- rhombohedral antimony(III) telluride, +1.2% [1-100]/[11-20] shear strain: MACE-MPA-0+D3(BJ) (machine-learned potential) strain energy per atom 0.317 meV per atom, shearing stress (τ) 0.269 GPa
- Li1 Rb1 Se2 Zn1 (I-4m2, no. 119): TASK electron band mass 0.29 m0
- cesium hexafluoroiodate(V) (CsIF6) (R-3, no. 148): DD-RSH-CAM calculated VBM–CBM gap 7.85 eV
- Cu2 Ga1 Mg1 (Fm-3m, no. 225): PET-OMAD-S (machine-learned potential) formation energy from the elements -0.14 eV atom⁻¹
- Au2 Rh1 Y1 (I4/mmm, no. 139): MACE-MPA-0 (machine-learned potential) G_VRH 47.66 GPa, Young's modulus E in the Hill approximation 127.0 GPa, elastic stiffness constant C11 173.0 GPa, elastic stiffness constant C12 110.3 GPa, elastic stiffness constant C13 100.3 GPa, elastic stiffness constant C33 173.4 GPa
- Mg1 Mn1 Se2 (Cm, no. 8): rev-vdW-DF2 (remark: not the ground state) maximum site-projected spin moment 4.286 μB
- ZrTiSnTe6 (P3m1): HSE06+D3(BJ) volume 27.4 Å³/atom
- Ag1 La1 Y4 (P4/mmm, no. 123): GGA-PBEsol elastic stiffness constant C33 50.03 GPa, elastic stiffness constant C44 33.71 GPa, direction-averaged ω_p 3.259 eV, unscreened plasma energy in the basal plane 3.602 eV, bare c-axis plasma frequency ω_p,c 2.431 eV, product of resistivity and electron mean free path, averaged over directions 14.52 10⁻¹⁶ Ω m²
- orthorhombic perovskite BTO: LDA+U one-third of the trace of the high-frequency dielectric tensor 5.490, static refractive index n(0) averaged over directions 2.343; vs lab value: refractive index 2.395 (orthorhombic, at 589 nm, least principal value); BaTiO3 (P4mm): electronic permittivity 5.8 (square of refractive index)
- Cs1 Ga1 Se2 (C2/c, no. 15): MACE-MPA-0 (machine-learned potential) lowest Γ-point phonon frequency excluding acoustic modes (imaginary reported as negative) 20.06 cm-1
- Ti2Nb2SeS (Imma): r²SCAN+D3(BJ)-ATM density of states within about 0.4 eV of the Fermi energy 0.592 states/eV per atom
- Au1 Hf1 Ir1 Sn1 (I-4m2, no. 119): r²SCAN formation energy from the elements -0.40 eV atom⁻¹
- ordered Ge0.3Si0.7 (R3m, no. 160): MACE-MPA-0 (machine-learned potential) elastic stiffness constant C44 39.63 GPa, ν_H 0.265, Vickers hardness (empirical model) 6.869 GPa, polycrystalline longitudinal elastic wave velocity v_l 6.622 km s⁻¹, shear sound speed (polycrystalline) 3.744 km s⁻¹, Θ_D (elastic) 447.9 K
- Au1 O2 Sr1 (C2/m, no. 12): DSH calculated minimum direct energy gap 3.581 eV
- B2 RhAl (Pm-3m): OFR2 density of states within about 0.4 eV of the Fermi energy 0.343 states/eV per atom
- Al2 Ca1 Zn2 (I4/mmm, no. 139): GGA-PBEsol density of states within about 0.2 eV of the Fermi energy 0.349 states/eV per atom, direction-averaged ω_p 6.263 eV, unscreened plasma energy in the basal plane 6.376 eV, bare c-axis plasma frequency ω_p,c 6.029 eV, product of resistivity and electron mean free path, averaged over directions 11.60 10⁻¹⁶ Ω m², ρλ figure of merit for basal-plane transport 11.38 10⁻¹⁶ Ω m²
- Ag1 I6 Li1 Pb2 (R3, no. 146), at 4 gigapascals: GGA-PBEsol static dielectric constant κ 15.0
- BaCaZn2Ga2 (P-3m1): optB88-vdW (remark: doubtful: it includes the strain energy of another functional's geometry) formation energy from the elements -0.48 eV atom⁻¹
- Rh1 Ru1 Zn1 Zr1 (Pmmm, no. 47): SevenNet-l3i5 (machine-learned potential) G_VRH 59.70 GPa, Young's modulus E in the Hill approximation 162.1 GPa, ν_H 0.358, polycrystalline longitudinal elastic wave velocity v_l 5.344 km s⁻¹, shear sound speed (polycrystalline) 2.513 km s⁻¹, Θ_D (elastic) 335.4 K
- Al2 Cu1 Li1 Se4 (I-4, no. 82): r²SCAN directionally averaged hole effective mass (harmonic mean) 0.839 m0
- zinc-blende ZnSe (F-43m): TM volume 22.3 Å³/atom; vs lab value: volume 22.55 Å³/atom (diffraction)
- Ge3Pb3C2 (Cm): HSE volume 21.8 Å³/atom
- In2GaAlSb2P2 (P1): GGA-PBEsol (remark: doubtful) static dielectric constant κ 16.0
- In1 W1 Zr2 (P4/mmm, no. 123): PET-OMat-S (machine-learned potential) volume 20.7 Å³/atom
- indium antimonide (InSb) (Cmcm, no. 63), (010) in-plane biaxial strain of +1.2%: SevenNet-0 (machine-learned potential) (remark: doubtful; without LO-TO splitting) top zone-centre optical mode 129 cm-1; vs lab value: unstrained InSb (F-43m): highest zone-centre phonon 184.8 cm⁻¹
- As2 B4 In1 N3 (R3m, no. 160): HSE density of states within about 0.2 eV of the Fermi energy 0.026 states/eV per atom
- Al1 Au5 (P-62m, no. 189): HSE12s density of states within about 0.2 eV of the Fermi energy 0.245 states/eV per atom
- Ag1 Au2 Zn1 (P4/mmm, no. 123), at 12 gigapascals: r²SCAN unit-cell edge length a 2.900 Å, c lattice constant 7.284 Å, density 15.38 g/cc, average nearest-neighbour interatomic distance 2.695 Å, minimum first-shell coordination distance d_min of Au 2.645 Å, maximum distance from Au to its first-shell neighbors 2.900 Å
- 2H-vanadium ditelluride: r²SCAN-L density of states within about 0.2 eV of the Fermi energy 0.177 states/eV per atom, spin polarization near the Fermi level 4.11 %, maximum site-projected spin moment 1.102 μB
- PO2 (Im-3): RS-DDH calculated VBM–CBM gap 6.38 eV
- BeHgZnS3 (Imm2), +0.75% biaxial strain in the (100) plane: PET-OMAD-S (machine-learned potential) strain energy per atom 0.888 meV per atom, average in-plane stress (tensile positive) 1.006 GPa
- Ag5 F8 In1 (C2/m, no. 12): HSE calculated VBM–CBM gap 2.18 eV